{"formula": "rock salt silver(I) chloride", "case": "+3% [001] uniaxial strain, lateral dimensions fixed", "xc": "r²SCAN+D4", "min. optical phonon freq. at Γ (imag. as negative) [cm-1]": 84.62, "mean electronic dielectric constant ε∞": 4.482, "experimental value": "unstrained AgCl (Fm-3m): electronic permittivity 3.97"}
{"formula": "platinum diselenide", "case": "isolated sheet", "xc": "PBE", "min. optical phonon freq. at Γ (imag. as negative) [cm-1]": 170.3}
{"formula": "WHfO4", "sg": "Pmn21", "xc": "CHGNet 0.3.0 (machine-learned potential)", "remark": "doubtful: it relaxed to a cell whose proportions differ from the given one's by over 8%", "min. optical phonon freq. at Γ (imag. as negative) [cm-1]": -253.9}
{"formula": "Na2Li3F5", "sg": "I4/mmm", "xc": "PET-MAD-S 1.6 (machine-learned potential)", "min. optical phonon freq. at Γ (imag. as negative) [cm-1]": -77.69}
{"formula": "chalcopyrite zinc germanium arsenide", "case": "-3% [001] uniaxial strain, lateral dimensions fixed", "xc": "PBE", "min. optical phonon freq. at Γ (imag. as negative) [cm-1]": 62.99}
{"formula": "Fe3Co10Pt", "sg": "P3m1", "xc": "SevenNet-l3i5 (machine-learned potential)", "min. optical phonon freq. at Γ (imag. as negative) [cm-1]": 34.47}
{"formula": "rutile GeO2", "sg": "P42/mnm", "case": "-0.8% uniaxial strain along [100]", "xc": "PBEsol", "min. optical phonon freq. at Γ (imag. as negative) [cm-1]": 151.0, "mean electronic dielectric constant ε∞": 4.397, "directionally averaged long-wavelength refractive index": 2.097, "experimental value": "unstrained GeO2 (P42/mnm): electronic permittivity 4.1 (in the basal plane); unstrained GeO2 (crystalline, 6-coordinated Ge, P42/mnm): refractive index 2.016 (at 589 nm, mean over crystal directions if anisotropic)"}
{"formula": "ZrPdSi2", "sg": "P4/mmm", "xc": "PET-OMat-S (machine-learned potential)", "min. optical phonon freq. at Γ (imag. as negative) [cm-1]": 20.05}
{"formula": "HfNiPb", "sg": "F-43m", "xc": "PBEsol", "min. optical phonon freq. at Γ (imag. as negative) [cm-1]": 143.5}
{"formula": "wurtzite SiGe", "sg": "P63mc", "case": "-1.2% uniaxial strain along [0001]", "xc": "r2SCAN", "min. optical phonon freq. at Γ (imag. as negative) [cm-1]": 74.53}
{"formula": "iron monoaluminide", "sg": "Pm-3m", "case": "+1% [001] uniaxial strain", "xc": "PBEsol", "min. optical phonon freq. at Γ (imag. as negative) [cm-1]": 357.0}
{"formula": "Al2TaSbO8", "sg": "P2", "xc": "PET-OMAD-S (machine-learned potential)", "min. optical phonon freq. at Γ (imag. as negative) [cm-1]": 142.6}
{"formula": "K6ZnTe4", "sg": "P63mc", "xc": "PBE", "min. optical phonon freq. at Γ (imag. as negative) [cm-1]": 38.97, "mean electronic dielectric constant ε∞": 4.303, "directionally averaged long-wavelength refractive index": 2.074}
{"formula": "TiNbCo4Al2", "sg": "R-3m", "xc": "PET-OMat-S (machine-learned potential)", "min. optical phonon freq. at Γ (imag. as negative) [cm-1]": 150.0}
{"formula": "cadmium sulphide", "sg": "P63mc", "xc": "r2SCAN", "min. optical phonon freq. at Γ (imag. as negative) [cm-1]": 20.04, "mean electronic dielectric constant ε∞": 5.479, "directionally averaged long-wavelength refractive index": 2.341, "experimental value": "CdS (hexagonal, P63mc): electronic permittivity 5.3 (298 K); CdS (wurtzite, P63mc): refractive index 2.506 (at 589 nm, 293 K)"}
{"formula": "TiMoRe2", "sg": "Fm-3m", "case": "biaxial ε∥ = -2%, (110) plane", "xc": "PBE", "min. optical phonon freq. at Γ (imag. as negative) [cm-1]": 173.7}